Calculated properties

1. NbCo2Pt [P4/mmm]: r²SCAN calculated bandgap 0.00 eV
2. ordered Mg$_2$In$_{2.5}$Ga$_{0.5}$ [No. 123]: r²SCAN calculated bandgap 0.00 eV
3. Bi12SiO20 [I23]: HSE calculated bandgap 3.91 eV; vs observed: band gap = 3.25 eV (sillenite, single crystal)
4. Rb$_3$CaPu$_2$S$_6$ [No. 12]: HSE calculated bandgap 0.30 eV
5. Bi3CmO6 [R3]: HSE calculated bandgap 3.32 eV
6. Rb$_2$U$_2$NpS$_6$ [No. 12]: HSE calculated bandgap 0.41 eV
7. PaP$_2$O$_7$ [No. 19]: r²SCAN calculated bandgap 1.47 eV
8. SrZn$_2$Sn$_2$ [No. 129]: r²SCAN calculated bandgap 0.00 eV
9. TaNb$_3$V [No. 12]: r²SCAN calculated bandgap 0.00 eV
10. BaN$_2$ [No. 15]: HSE calculated bandgap 0.00 eV
11. Au$_2$CuIn [No. 59]: HSE calculated bandgap 0.00 eV
12. LaPoI [Pmmn]: HSE calculated bandgap 2.19 eV
13. NiPdPuO$_6$ [No. 163]: HSE calculated bandgap 1.99 eV
14. NiSc$_2$NpO$_8$ [No. 12]: HSE calculated bandgap 1.88 eV
15. Zn2Te3O8 [C2/c]: GW (G₀W₀@r2SCAN) calculated bandgap 5.41 eV; vs observed: band gap = 3.75 eV (single crystal, optical absorption)
16. Pt$_{12}$Zn$_3$Ga [No. 123]: r²SCAN calculated bandgap 0.00 eV
17. Cs$_2$Cu$_3$FeF$_{12}$ [No. 1]: r2SCAN+U calculated bandgap 0.86 eV
18. Ce$_6$Ni$_6$P$_{17}$ [No. 217]: r²SCAN calculated bandgap 0.00 eV
19. CaFeNiP2 [I-4m2]: HSE calculated bandgap 0.00 eV
20. CeThSe2 [I41/amd]: r2SCAN+rVV10 calculated bandgap 0.00 eV
21. SrIr3Si2 [Imma]: r²SCAN calculated bandgap 0.00 eV
22. ordered CdSe$_{0.25}$S$_{0.75}$ [No. 31]: HSE calculated bandgap 2.04 eV
23. TlCrH2Cl8 [P-1]: r2SCAN+U+rVV10 calculated bandgap 2.42 eV
24. CdSeO$_4$ [No. 31]: HSE calculated bandgap 4.22 eV